Computed values

formula, space group, case, measured, method, remark, result
Pd₂Au₇CuSn₆, Pm, "Ag-on-Au substitution (Ag(Au)) (site 5 of 7), 14.3% Ag doping", -, vdW-DF3-opt2, "doubtful: the cells may differ in a second way, such as a distortion that only some of them made, so their differences needn't come from the stated change", density of states within about 0.4 eV of the Fermi energy 0.371 states/eV per atom
GaSbO4, C2/m, -, -, HSE, -, formation energy from the elements -1.57 eV per atom
γ-titanium aluminide, -, -, -, optB88-vdW, -, density of states within about 0.4 eV of the Fermi energy 0.895 states/eV per atom
Tl₂PbZrSe₄, C2/c, "Hf-on-Zr substitution (Hf(Zr)), site fraction 1/4", -, vdW-DF3-opt2, doubtful: it includes the strain energy of another functional's geometry, ΔE_sub 0.05 eV
MgMn₂Rh₃, P4/mmm, "Cd-on-Mg substitution (Cd(Mg)), site fraction 1/4", -, GGA-PBEsol, doubtful, total spin magnetic moment of the cell 29.93 Bohr magnetons
La₄SbAs₂Te, P2/m, "neutral La-site vacancy (V(La)) (next to 3 As, 1 Sb and 2 Te), pure-element reservoirs, 32-atom supercell", -, r²SCAN+D3(BJ), -, formation energy 4.19 eV
In₃SbTe₂ (IST), P-3m1, "Se-on-Te substitution (Se(Te)), site fraction 1/8", -, MS-B86bl, -, density of states within about 0.4 eV of the Fermi energy 0.352 states/eV per atom
Sr4RhAg, C2/c, "(110) surface, 14.3 Å film", -, r²SCAN+D3(BJ)-ATM, -, specific surface energy 0.54 J/m^2
L21 NbCo₂Al, -, "Cu-on-Co substitution (Cu(Co)), 6.25% Cu doping", -, r²SCAN, -, density of states within about 0.4 eV of the Fermi energy 0.272 states/eV per atom; spin polarization around the Fermi energy 33.52 %; total spin magnetic moment of the cell 16.43 Bohr magnetons; maximum local spin moment 1.296 Bohr magnetons
Y₂Ge₃(001), Immm, film 12.5 angstroms in thickness, -, BEEF-vdW, -, density of states within about 0.2 eV of the Fermi energy 0.639 states/eV per atom
HfZrMoN3, P63mc, "Sn substituting for Mo, 1 in 8", -, GGA-PBEsol, -, density of states within about 0.4 eV of the Fermi energy 0.448 states/eV per atom
Ba₂HfOS₃, Immm, "P-on-S substitution (P(S)) (next to 1 Hf), site fraction 1/15", -, GGA-PBEsol, -, computed E_gap (HOMO-LUMO) 0.410 eV
RaSrBr4, R-3m, "Bi substituting for Sr, 1 in 4", -, TASK, -, total spin magnetic moment of the cell 0.990 Bohr magnetons; maximum local spin moment 0.568 Bohr magnetons
ordered InTa₀.₂₅Nb₀.₇₅O₄, C2, -, -, HSE, -, computed bandgap energy 4.58 eV
ordered Cd₀.₅Zn₀.₅S(100), P-4m2, film 9.8 angstroms in thickness, -, DFT-LDA, -, IP 5.96 eV
Ba₂HfTe₄, P2₁/m, "Sc-on-Hf substitution (Sc(Hf)), site fraction 1/4", -, HSE, doubtful: it includes the strain energy of another functional's geometry, ΔE_sub 0.19 eV
Fe₃CoN₄, P-43m, -, -, r²SCAN, -, V/N 9.3 Å³ per atom
Hf3Ti5C2N4, P1, -, -, r²SCAN, doubtful, "E_mix (ref. Hf₄CN₂ and Ti₄CN₂, both P1) 24.08 meV/atom"
AgNiO₂ (silver nickelate), C2/c, -, "AgNiO2 (2H hexagonal, charge-ordered sqrt3 x sqrt3 cell, P6322): ordered moment = 1.522 μB (for Ni, 4 K, neutron powder diffraction)", DFT-LDA, -, density of states within about 0.2 eV of the Fermi energy 0.463 states/eV per atom; spin polarization around the Fermi energy 21.80 %; maximum local spin moment 0.492 Bohr magnetons
Al₂PBi, I-42d, "Si-on-P substitution (Si(P)), site fraction 1/8", -, r²SCAN, -, ΔE_sub 2.14 eV
ordered Mg₀.₄Zn₀.₆Te(100), I-4m2, film 8.8 angstroms in thickness, -, DFT-LDA, -, EA 3.63 eV
PdNiAu2Sn6, P21/c, "(010) surface, 9.6 Å film", -, r²SCAN+rVV10, -, density of states within about 0.2 eV of the Fermi energy 0.453 states/eV per atom
Hf₃ZnO(110), Cmcm, film 9.6 angstroms in thickness, -, GGA-PBEsol, -, specific surface energy 2.12 J/m^2
Ta7Mo, R-3m, "neutral Ta vacancy (next to 14 Ta), 32-atom cell", -, r²SCAN, doubtful: the result may have an error that comes from the set-up or the analysis, average nearest-neighbor outward relaxation at the defect site -0.035 angstrom